Computed values

formula & space group & system & functional & remark & computed band gap [eV] & measured \\
\hline
Hg$_6$B$_8$O$_{15}$ & Cmcm & - & r2SCAN+rVV10 & - & 2.60 & - \\
As$_2$Te$_2$Se & R3m & - & HSE06 & - & 0.60 & As2Te2Se (amorphous): optical gap 0.83 eV (298 K, photon energy where absorption coefficient is about 8 cm-1, optical transmission) \\
Au$_3$Pb$_2$P$_2$ & R-3m & - & r2SCAN & - & 0.00 & - \\
Gd$_3$CdN & Pm-3m & - & r2SCAN & - & 0.00 & - \\
LuSiH$_4$Cl$_3$ & R-3 & - & PBE0 & - & 7.37 & - \\
Cs$_2$SrPbSn$_3$ & P2$_1$/m & - & r2SCAN & - & 0.99 & - \\
BaCaAl$_4$O$_8$ & Imm2 & - & HSE06 & - & 6.34 & - \\
kesterite-type CZTS & - & - & HSE06 & - & 1.44 & - \\
Hf2MnFe2Ga & Cmcm & - & r2SCAN & - & 0.00 & - \\
Cs$_5$Nb$_2$S$_4$Br$_9$ & Immm & - & HSE06 & - & 2.77 & - \\
BeAlPTe & Pmn2$_1$ & - & HSE06 & - & 2.40 & - \\
copper(I) sulfide & R-3m & - & HSE06 & - & 0.75 & Cu2S (phase not stated): band gap 1.2 eV (0 K) \\
cubic perovskite potassium calcium chloride & - & - & GW (G₀W₀@r2SCAN) & - & 7.93 & - \\
Tb$_2$AuGe$_6$ & Amm2 & - & PBEsol & 4f levels left out & 0.00 & - \\
U$_2$AsN$_2$ & I4/mmm & - & r2SCAN & - & 0.00 & - \\
spinel Y$_2$CdS$_4$ & - & - & r2SCAN+D4 & - & 1.57 & - \\
Ca$_4$SbAsO & Pnma & - & r2SCAN+rVV10 & - & 1.69 & - \\
RbInH$_2$ & Cmcm & start: r²SCAN & GW (G₀W₀@r2SCAN) & - & 1.96 & - \\
thallium metavanadate & Pbcm & - & HSE06 & - & 4.03 & - \\
Nb$_3$SeCl$_7$ & P3m1 & - & HSE06 & - & 1.66 & - \\
Mg$_6$BiSb$_3$ & P3m1 & - & HSE06 & - & 0.52 & Mg3Sb1.5Bi0.5 (alloy, trigonal La2O3-type, P-3m1): band gap 0.28 eV (300 K, FTIR spectroscopy with Kramers-Kronig analysis) \\
CaMnTi$_2$O$_6$ & P4$_2$mc & - & r2SCAN+U & - & 1.73 & - \\
RbPd$_2$AuS$_4$ & Cmmm & - & HSE06 & - & 1.56 & - \\
phosphorus triiodide & P6$_3$ & - & HSE06+D3 & - & 2.70 & - \\
OsAsTe & P21/c & - & r2SCAN & - & 1.12 & - \\
hexagonal La2O2S & P-3m1 & - & HSE06 & - & 4.11 & - \\
tungsten(VI) dichloride dioxide & Pnma & - & PBE & - & 2.32 & WO2Cl2 (Cc): band gap 2.8 eV (UV-vis diffuse reflectance) \\
Pb(AsF6)F & P-1 & - & HSE06 & - & 6.03 & - \\
PdCs$_{2}$I$_{6}$ & I4/mmm, tetragonal & - & HSE06 & - & 0.97 & - \\
Sr$_2$PtO & R-3m & - & HSE06 & - & 0.65 & - \\
HgSiO$_2$ & Fd-3m & - & HSE06 & - & 1.61 & - \\
orthorhombic antiperovskite Ba$_3$SiO & - & - & r2SCAN+rVV10 & - & 0.42 & band gap 0.62 eV (orthorhombic inverse perovskite, ceramic, 300 K, diffuse reflectance) \\